When Fe3NiP2 (Pmc21) is calculated with DFT (r2SCAN) (remark: the magnetic order is undecided), the maximum on-site magnetic moment is 2.47 Bohr magnetons, the magnetic polarization J is 0.73 T, the Fermi-level spin polarization magnitude is 60 % and the energy of the lowest non-ferromagnetic order relative to the ferromagnetic state is 2 meV per magnetic atom.
We ran r²SCAN+U on PbCu32Hg15O64 (I-4) (remark: the magnetic order is undecided) and found that its maximum on-site magnetic moment is 0.07 Bohr magnetons, its magnetic polarization J is 0.01 T and its Fermi-level spin polarization magnitude is 12 %.
We ran DFT (r2SCAN) on Ti5In (Cmmm) and found that its maximum on-site magnetic moment is 1.15 Bohr magnetons, its magnetic polarization J is 0.00 T, its Fermi-level spin polarization magnitude is 0.00 % and its energy of the lowest non-ferromagnetic order relative to the ferromagnetic state is -47 meV per magnetic atom.
Measurements on Mn3V2O8 (Cmce) find an ordered moment of 3.9 μB (for Mn, 3.04 K, neutron powder diffraction). When Mn3V2O8 (Cmce) is calculated with r²SCAN+U (remark: the magnetic order is undecided), the maximum on-site magnetic moment is 4.16 Bohr magnetons, the magnetic polarization J is 0.38 T and the energy of the lowest non-ferromagnetic order relative to the ferromagnetic state is -18 meV per magnetic atom.
We ran DFT (r2SCAN) on YZrCo6 (R3m) and found that its maximum on-site magnetic moment is 1.81 Bohr magnetons, its magnetic polarization J is 0.81 T, its Fermi-level spin polarization magnitude is 54 % and its energy of the lowest non-ferromagnetic order relative to the ferromagnetic state is 21 meV per magnetic atom.
When CoRu3Sn (Cm) is calculated with DFT (r2SCAN) (remark: the magnetic order is undecided), the maximum on-site magnetic moment is 1.65 Bohr magnetons, the magnetic polarization J is 0.00 T, the Fermi-level spin polarization magnitude is 0.00 % and the energy of the lowest non-ferromagnetic order relative to the ferromagnetic state is -1 meV per magnetic atom.
As measured, Fe2B (I4/mcm) has an ordered moment of 1.9 μB (tetragonal CuAl2-type, for Fe) and a saturation magnetisation of 1.51 T (293 K). We ran DFT (r2SCAN) on tetragonal Fe2B (I4/mcm) and found that its maximum on-site magnetic moment is 2.45 Bohr magnetons, its magnetic polarization J is 1.97 T, its Fermi-level spin polarization magnitude is 58 % and its energy of the lowest non-ferromagnetic order relative to the ferromagnetic state is 164 meV per magnetic atom.
When Ti9O17 (P-1) is calculated with DFT (r2SCAN) (remark: the magnetic order is undecided), the maximum on-site magnetic moment is 0.29 Bohr magnetons, the magnetic polarization J is 0.04 T, the Fermi-level spin polarization magnitude is 83 % and the energy of the lowest non-ferromagnetic order relative to the ferromagnetic state is -2 meV per magnetic atom.
In the lab, MnFe4SiB2 (alloy, tetragonal Cr5B3 type, I4/mcm) shows a saturation moment per atom of 1.065 μB (5 K, SQUID magnetometry). When MnFe4SiB2 (I4/mcm) is calculated with DFT (r2SCAN), the maximum on-site magnetic moment is 2.59 Bohr magnetons, the magnetic polarization J is 1.63 T, the Fermi-level spin polarization magnitude is 18 % and the energy of the lowest non-ferromagnetic order relative to the ferromagnetic state is 53 meV per magnetic atom.
We ran DFT (r2SCAN) on Ti6GaC (R-3) (remark: the magnetic order is undecided) and found that its maximum on-site magnetic moment is 0.09 Bohr magnetons, its magnetic polarization J is 0.10 T, its Fermi-level spin polarization magnitude is 8 % and its energy of the lowest non-ferromagnetic order relative to the ferromagnetic state is 3 meV per magnetic atom.
We ran DFT (r2SCAN) on V3Co20B6 (Fm-3m) and found that its maximum on-site magnetic moment is 1.48 Bohr magnetons, its magnetic polarization J is 0.90 T and its Fermi-level spin polarization magnitude is 50 %.
We ran r²SCAN+U+rVV10 on LaNi2SbO6 (P-1) and found that its maximum on-site magnetic moment is 1.67 Bohr magnetons, its magnetic polarization J is 0.00 T and its energy of the lowest non-ferromagnetic order relative to the ferromagnetic state is -45 meV per magnetic atom.
We ran DFT (r2SCAN) on Zr2FeCo3 (R-3m) and found that its maximum on-site magnetic moment is 2.63 Bohr magnetons, its magnetic polarization J is 0.71 T, its Fermi-level spin polarization magnitude is 7 % and its energy of the lowest non-ferromagnetic order relative to the ferromagnetic state is 21 meV per magnetic atom.
When Ti3InN (Pm-3m) is calculated with DFT (r2SCAN), the maximum on-site magnetic moment is 0.39 Bohr magnetons, the magnetic polarization J is 0.00 T, the Fermi-level spin polarization magnitude is 0.00 % and the energy of the lowest non-ferromagnetic order relative to the ferromagnetic state is -16 meV per magnetic atom.
When Y2RhSi2 (C2/m) is calculated with DFT (r2SCAN), the maximum on-site magnetic moment is 0.17 Bohr magnetons, the magnetic polarization J is 0.07 T and the Fermi-level spin polarization magnitude is 29 %.
We ran r²SCAN+rVV10 on YNbSi (P4/nmm) and found that its maximum on-site magnetic moment is 0.22 Bohr magnetons, its magnetic polarization J is 0.13 T, its Fermi-level spin polarization magnitude is 29 % and its energy of the lowest non-ferromagnetic order relative to the ferromagnetic state is 8 meV per magnetic atom.